[GGA-PBE] OsCaK2O6 in Fm-3m: formation energy from the elements = -1.7 eV per atom
[PBEsol against the same mixture] Ga2Zn2La in I4/mmm, compare: mixture: ΔE vs. competing-phase mixture (PBEsol) = -21 meV per atom
[r2SCAN+rVV10] BaNiN in Pnma: max. atomic moment = 0.48 Bohr magnetons, magnetic polarization J = 0.00 T, magnitude of the spin polarization at the Fermi level = 0.0 %, FM stabilisation energy against the most favourable competing order = -18 meV per magnetic atom
[r2SCAN+U] FeCuRbF7 in Pc: formation energy from the elements = -2.4 eV per atom
[r²SCAN] manganese(II) oxide in C2/m: cell volume per atom = 12 Å³ per atom; vs experiment: MnO (Fm-3m): volume = 10.96 Å³/atom (diffraction)
[r2SCAN+rVV10] AlPt2NaO6 in C2/m: elastic shear modulus = 44 GPa, E = 110 GPa
[r²SCAN] CuNi7 in P4/mmm: total magnetic moment per atom = 0.6 μB per atom
[r²SCAN] CoFe3Mn2B2 in Amm2: max. atomic moment = 2.92 Bohr magnetons, magnetic polarization J = 2.06 T, magnitude of the spin polarization at the Fermi level = 0.0 %, FM stabilisation energy against the most favourable competing order = 14.9 meV per magnetic atom
[r²SCAN] sodium sulfide in P63/mmc: formation energy from the elements = -1.2 eV per atom; vs experiment: Na2S (cubic, Fm-3m): formation enthalpy = -372 kJ/mol, or -1.29 eV/atom (298 K)
[PBE0] calcite-type magnesium carbonate: formation energy from the elements = -2.1 eV per atom; vs experiment: formation enthalpy = -1097 kJ/mol (298 K)
[HSE] Hg3Tl2O4 in C2/c: calculated E_g = 1.5 eV
[HSE] lithium aluminum disulfide in I-42d: cell volume per atom = 20 Å³ per atom